DFT results

| formula | space group | case | functional | calculated band gap [eV] | experiment |
|---|---|---|---|---|---|
| W4MoS6Te4 | #8 | - | HISS+SOC | 1.23 | - |
| Y3AgZn2 | #123 | (101)-oriented surface, 10.1 Å film | vdW-DF2 | 0.00 | - |
| Sr3CaO4 | #221 | - | hybrid DFT (HSE06) | 4.84 | - |
| InGa4N2As3 | #160 | (11-20)-oriented surface, 7.4 Å film | HSEsol | 1.61 | - |
| Mg4Se3S | #160 | - | hybrid DFT (HSE06) | 3.67 | - |
| Sc2Sb2Se3Te3 | #8 | sheet, 1 layer | r2SCAN+D3(BJ) | 1.01 | - |
| Zr3AlN | Cmcm | (110) surface, 12.8 Å film | BEEF-vdW | 0.00 | - |
| CaGaAl2 | - | (001) film, about 11 Å thick (on the ordered crystal's own axes), with In for the outermost Al | DFT-LDA | 0.00 | - |
| BaPt4Al4 | - | (101) film, about 8 Å thick (on the ordered crystal's own axes), with Ga for the outermost Al | DFT-LDA | 0.00 | - |
| NaBTiO4 | #82 | (100)-oriented surface, 12.3 Å film | hybrid DFT (HSE06) | 2.36 | - |
| HfTi3P2 | I4mm | (100) surface, 7.2 Å film | hybrid DFT (HSE06) | 0.00 | - |
| Cd2GaNO2 | Cmc21 | - | M06 | 1.91 | - |
| SrCu2As2 | #129 | (100)-oriented surface, 6.4 Å film | hybrid DFT (HSE06) | 0.00 | bulk SrCu2As2 (I4/mmm): band gap 0 eV (metallic, no gap) |
| HfTe5 | Cm | sheet, 1 layer | DFT-LDA | 0.24 | bulk HfTe5 (Cmcm): band gap 0.01 eV (single crystal, 4.2 K, magneto-infrared Landau level spectroscopy) |
| Zr2Ti3Ge4 | #14 | - | DFT (PBEsol) | 0.00 | - |
| SrTl2As2 | #12 | - | DFT (PBEsol) | 0.00 | - |